DFT results

| compound | symmetry | system | method | result | experimental value |
|---|---|---|---|---|---|
| Al2 Cd1 Se2 Te2 | C2 | - | HSE12 | calculated smallest direct gap 2.703 eV | - |
| CrB-type VB | - | (100) plane strained biaxially by +1.2% | DFT-LDA | density of states within about 0.2 eV of the Fermi level 0.325 states/eV per atom; mean Fermi velocity 3.916 10⁵ m/s | - |
| Pd2PtSe6 | R-3 | - | HSE12 | calculated band gap 0.0 eV | - |
| Ga1 N1 Sc2 Zr1 | P4/mmm | - | r2SCAN meta-GGA | density of states within about 0.2 eV of the Fermi level 0.465 states/eV per atom; Drude plasma energy (mean over directions) 3.776 eV; Drude plasma energy (in the basal plane) 3.576 eV; Drude plasma energy (along c) 4.146 eV; resistivity times mean free path, ρλ (mean over directions) 15.76 10⁻¹⁶ Ω m²; resistivity times mean free path, ρλ (in the basal plane) 16.91 10⁻¹⁶ Ω m² | - |
| GaAl2N3 | P3m1 | +2% biaxial strain in the (0001) plane | HSE06 hybrid DFT | calculated smallest direct gap 4.152 eV | GaAl2N3 (alloy, P63mc): band gap 4.87 eV (film, optical transmittance and reflectance) |
| ordered CuInS<sub>1.5</sub>Te<sub>0.5</sub> | C2 | shear strain of +2.4% between the [100] and [010] directions | HSE06 hybrid DFT | calculated smallest direct gap 1.144 eV; energy relative to the unstrained cell 1.515 meV/atom; shear stress 0.859 GPa | - |
| Ir1 Nb1 Si1 | F-43m | - | DFT-LDA | electron effective mass 0.18 electron masses | - |
| ordered Si<sub>0.5</sub>Ge<sub>0.5</sub>O<sub>2</sub> | P2<sub>1</sub>2<sub>1</sub>2 | - | PET-OMat-S (machine-learned potential) | mean lattice thermal conductivity at 300 K 21.18 W/(m K); mean lattice thermal conductivity at 300 K with a single isotope of each element 21.85 W/(m K) | - |
| ordered Zr<sub>2</sub>BTe<sub>0.5</sub>Se<sub>0.5</sub> | P-6m2 | - | HISS | density of states within about 0.2 eV of the Fermi level 0.366 states/eV per atom | - |
| PtAlSn | F-43m | - | DFT (PBEsol) | volume 19 Å³ per atom | - |
| ordered Sn<sub>0.25</sub>Ge<sub>0.75</sub>S<sub>0.25</sub>Se<sub>0.75</sub> | R3m | - | DFT (PBEsol) | volume 22 Å³ per atom | - |
| Al2InGa2As5 | Cm | +1.2% biaxial strain in the (010) plane | PET-OMAD-S+D3(BJ) (machine-learned potential) | energy relative to the unstrained cell 2.740 meV/atom; mean in-plane stress, positive in tension 1.570 GPa | - |
| Au1 C4 Cu1 Rb2 | Pmmm | - | AM05 | longitudinal speed of sound in a polycrystal 3.585 km/s; transverse speed of sound in a polycrystal 1.927 km/s; elastic Debye temperature 214.3 K | - |
| In2 La5 N2 Sc1 | I4/mmm | - | r2SCAN+SOC | volume 26 Å³ per atom | - |
| MgPt2In | I4/mmm | - | r2SCAN meta-GGA | lowest optical phonon at the zone centre (negative if imaginary) 79.56 cm⁻¹ | - |
| Li4 Ra1 Sb2 | R-3m | (0001) plane strained biaxially by +1% | HSE06 hybrid DFT | lowest optical phonon at the zone centre (negative if imaginary) 59.16 cm⁻¹ | - |